Calculated properties

Crystal	Space group	System	Method	Remark	Result	experimental value
t-ZrO2	-	(100) face, 5.3 Å film	GGA-PBE	-	calculated bandgap energy 2.50 eV	bulk ZrO2 (tetragonal, P42/nmc): band gap 5.8 eV
cinnabar-type HgTe	-	(10-10) face, 6.8 Å film	HSE06@PBE	-	ionisation energy 5.17 eV	HgTe (F-43m): ionisation energy 5.5 eV (photoelectric threshold)
otavite (CdCO3)	-	-	r²SCAN	-	ΔHf -1.52 eV per atom	formation enthalpy -752.1 kJ/mol, or -1.559 eV/atom (otavite, 298.15 K, solubility)
InGaN2	Pmc21	(010) face, 5.8 Å film	PW91	doubtful: it includes the strain energy of another functional's geometry	γ_surf 1.39 J/m²	-
hexagonal-diamond Ge	P63/mmc	(10-10) face, 6.9 Å film, hydrogen-capped	WC	-	CBM depth below vacuum 3.34 eV	-
ScInN2	R-3m	neutral Sc vacancy, 28-atom cell	GGA-PBE	doubtful	total spin magnetic moment of the cell 0.477 μ_B; max. atomic spin moment ms 0.040 μ_B	-
1T-TaS2	-	nanosheet, 3 layers	r²SCAN+rVV10	-	workfunction 5.18 eV	TaS2 (P-3m1): work function 5.2 eV
ZnGePAs	R3m	(11-20) surface, 5.9 Å film	GGA-PBEsol	-	workfunction 5.24 eV	-